We ran r²SCAN+rVV10 on Cu2SiSe3 (Cmc21) and found that its volume per atom is 20 A^3/atom. We ran r2SCAN on GaZr4N4 (Cmcm) and found that its volume per atom is 13 A^3/atom. When α-PbO (P4/nmm) is calculated with vdW-DF-cx, the volume per atom is 20 A^3/atom. Experimentally, it has a volume of 19.83 Å³/atom (295 K, diffraction). We ran vdW-DF3-opt2 on Al2Ti2Se4S3 (P-3m1) and found that its volume per atom is 21 A^3/atom. We ran r²SCAN+U on NiZnPb2O6 (R3) and found that its volume per atom is 12 A^3/atom. We ran HSE06 on ZrTi2O6 (Pnma) and found that its volume per atom is 10 A^3/atom. We ran HSE06 on Ge5S6 (F-43m) and found that its volume per atom is 27 A^3/atom. When Na2C13(BH4) (P3) is calculated with optB86b-vdW, the volume per atom is 9 A^3/atom. When KMo6S8 (R-3) is calculated with r2SCAN, the volume per atom is 20 A^3/atom. We ran r2SCAN on Pd6Fe2B (Fm-3m) and found that its volume per atom is 14 A^3/atom. We ran r2SCAN on Zr19N20 (P-3m1) and found that its volume per atom is 12 A^3/atom. When CoVTi47Ge47 (Pm) is calculated with r2SCAN, the volume per atom is 16 A^3/atom. We ran r²SCAN+rVV10 on CdI2-type GeTe2 and found that its volume per atom is 28 A^3/atom. We ran r²SCAN+U+rVV10 on NiV2MoO9 (C2/m) and found that its volume per atom is 11 A^3/atom. When Hf5ScHg3N5 (P3m1) is calculated with r2SCAN, the volume per atom is 15 A^3/atom. We ran r²SCAN+rVV10 on KSc4Zr4Nb2C9F2 (R-3m) and found that its volume per atom is 13 A^3/atom. We ran r2SCAN on ReHf15C16 (Im-3m) and found that its volume per atom is 12 A^3/atom. When PbCd15Ge8Si8P32 (P2) is calculated with r²SCANh, the volume per atom is 22 A^3/atom. We ran r²SCAN+rVV10 on LaSr12Ba4AsS16 (P-1) and found that its volume per atom is 29 A^3/atom. When Be11SrSe12 (P-31m) is calculated with HSE06, the volume per atom is 17 A^3/atom. When CoO2 (R-3m) is calculated with HSE06+D3, the volume per atom is 10 A^3/atom. Experiment gives CoO2 (Cm) a volume of 10.12 Å³/atom (diffraction). We ran r2SCAN on InGeF7 (P-1) and found that its volume per atom is 12 A^3/atom. We ran r2SCAN on Sc2CaSrSb2S2 (I4/mmm) and found that its volume per atom is 26 A^3/atom. When Au3Cu4Pt13Ni7Co (P4mm) is calculated with r2SCAN, the volume per atom is 14 A^3/atom. We ran HSE06 on Pb2Sc (P6222) and found that its volume per atom is 26 A^3/atom. We ran r²SCANh on Pb2Y15In15O48 (P1) and found that its volume per atom is 13 A^3/atom. When Fe2YCaO6 (P21/m) is calculated with r²SCAN+U, the volume per atom is 11 A^3/atom. We ran r²SCAN+U on W12Y11SbO48 (P1) and found that its volume per atom is 13 A^3/atom. When Mg2Ca7Sb2Te6 (R-3m) is calculated with r²SCAN+rVV10, the volume per atom is 31 A^3/atom. When SrC2 (C2/m) is calculated with r2SCAN, the volume per atom is 19 A^3/atom. Experimentally, SrC2 (I4/mmm) has a volume of 19.09 Å³/atom (diffraction). When SnZnK2Te4 (I-42m) is calculated with r²SCAN+rVV10, the volume per atom is 33 A^3/atom. We ran r²SCANh on BeSe (P2/m) and found that its volume per atom is 16 A^3/atom.